DFT results

At the BEEF-vdW level, Cu3In (Pmmn) shows an E_f of 0.01 eV/atom. At the r2SCAN level, Mn4PtNi5 (C2/m) shows a magnetic moment per atom of 1.86 μB per atom. When Hg2SO4 (P2/c) is measured, the volume is 16.61 Å³/atom (diffraction). According to PET-OMat-S+D3(BJ) (machine-learned potential), mercurous sulfate (P2/c) has a cell volume per atom of 17.4 Å³/atom. In the lab, As2Te3 (C2/m) shows a volume of 28.47 Å³/atom (diffraction). According to MACE-MPA-0+D3(BJ) (machine-learned potential), rhombohedral arsenic telluride has a cell volume per atom of 26.8 Å³/atom.